Computed values

GGA-PBE run on (100) LiCu₃ surface (I4/mmm), 3.6 Å thick film finished: average nearest-neighbour interatomic distance = 2.450 Å, height difference between the highest and lowest nuclei in the film = 2.843 Å, shortest interatomic distance d_min = 2.390 Å
MACE-MPA-0 (machine-learned potential) run on Nb₃In (Pm3̄n) finished: bulk modulus B = 115 GPa
HSE run on InTe, sheet finished: computed maximum gap around the Fermi energy = 2.322 eV, computed gap between the highest occupied and lowest unoccupied levels = 2.322 eV
GGA-PBEsol run on ordered Cd₀.₅Zn₀.₅S₀.₅Se₀.₅ (R3m) finished: computed band gap = 0.51 eV; vs lab value: Cd0.5Zn0.5S0.5Se0.5 (wurtzite, P63mc): band gap 2.43 eV (film, 300 K, optical transmission)
HSE06@PBE run on SnSi3 (Pmn21), (100) surface, 6.0 Å film, hydrogen-capped finished: EA = 3.10 eV
GGA-PBE run on MgCdZn₄O₆ (Cm), neutral Vac(Zn) (site 1 of 4), 36-site supercell finished: average outward displacement of the defect's nearest neighbors = 0.328 Å, maximum displacement of a host atom from its unrelaxed position = 0.401 Å
r²SCAN run on orthorhombic TiNiSi (Pnma), (001) surface, 13.9 Å film finished: electronic DOS in a window of about ±0.2 eV centered on the Fermi energy = 0.608 states/eV per atom
GGA-PBE run on TiS₂ (P3̄m1), neutral Vac(Ti), Ti-rich limit, 27-atom supercell (remark: doubtful: it includes the strain energy of another functional's geometry) finished: formation enthalpy = 6.91 eV
GGA-PBE run on (100) SnSb surface (I4̄m2), 12.1 Å thick film finished: average nearest-neighbour interatomic distance = 3.039 Å, height difference between the highest and lowest nuclei in the film = 9.336 Å, shortest interatomic distance d_min = 2.973 Å
rev-vdW-DF2 run on ordered HfS₀.₅Se₁.₅ (Pm) finished: average volume per atom = 24.2 Å3/atom
GGA-PBEsol run on (110) chalcopyrite MgSnAs₂ surface, 8.6 Å thick film finished: EA = 4.36 eV
r²SCAN run on fluorite-type LuH2 (Fm-3m), N substituting for H, 1 in 16 finished: lattice parameter a = 5.052 Å, average nearest-neighbor distance at the 4-coordinate dopant site = 2.163 Å, atomic volume change ΔΩ/Ω0 = 2.973 %
rev-vdW-DF2 run on WS₂ (P6₃/mmc), two-dimensional crystal, 1L nanosheet finished: IP = 5.88 eV; vs lab value: WS2 (R3m): ionisation energy 5.74 eV (film, 1 layer)
GGA-PBEsol run on (001) B20 NiSi surface (P2₁3), 4.5 Å thick film finished: electron work function = 4.68 eV; vs lab value: NiSi (Pnma): work function 4.82 eV
GGA-PBEsol run on (101) CuO surface (P4₂/mmc), 7.5 Å thick film finished: surface energy σ = 0.77 J m⁻²
GGA-PBEsol run on (112̄0) ZrNbCN surface (R3m), 6.4 Å thick film finished: average nearest-neighbour interatomic distance = 2.105 Å, height difference between the highest and lowest nuclei in the film = 4.775 Å, shortest interatomic distance d_min = 2.034 Å